DFT results

- cubic SrTiO3 (Pm-3m), +2% uniaxial strain along [001]: vdW-DF volume per atom 13 Å³ per atom [experimental value: unstrained SrTiO3 (Pm-3m): volume = 11.91 Å³/atom (diffraction)]
- VN (Fm-3m, No. 225), at 9 GPa: PBE density of states at the Fermi level 0.822 states/eV per atom, Fermi velocity averaged over the Fermi surface 4.633 10⁵ m/s
- VRu5Co4 (P4/mmm, No. 123): PBE total magnetic moment per atom 0.7 μ_B/atom
- MgGeO2 (P3m1, No. 156): r2SCAN effective mass of electrons 0.62 m_0
- cubic perovskite PbMoO3 (Pm-3m, No. 221): SevenNet-l3i5 (machine-learned potential) longitudinal wave velocity of the polycrystalline aggregate 4.830 km s⁻¹, transverse acoustic velocity vT in polycrystalline form 1.878 km s⁻¹, Debye characteristic temperature from elastic data 264.2 K
- TiZn2 (Fd-3m, No. 227): MACE-MPA-0 (machine-learned potential) bulk modulus B0 121 GPa
- TiMoN2 (P-6m2, No. 187), on the lattice of ZrMoN2: PBE DOS near EF (about ±0.2 eV) 0.593 states/eV per atom, Fermi velocity averaged over the Fermi surface 1.965 10⁵ m/s
- PbZrO3 (Amm2): r2SCAN (remark: doubtful: it includes the strain energy of another functional's geometry) formation enthalpy -2.8 eV per atom
- AuBiZr2O6 (P4/mmm): PBE volume per atom 14 Å³ per atom
- Fe3Si (Pm-3m, No. 221), on the lattice of Fe3Ge: r2SCAN min. optical phonon freq. at Γ (imag. as negative) 208.5 1/cm
- ZnRuP2 (R3m): PET-MAD-S 1.6 (machine-learned potential) c44 2.01 GPa, ν (Hill average) 0.467
- ZrPtS2Se2 (C2/m), -1% biaxial strain in the (100) plane: PBE+D3(BJ) maximum first-shell bond length around selenium 2.679 Å, strain component in the direction normal to (100) 0.904 %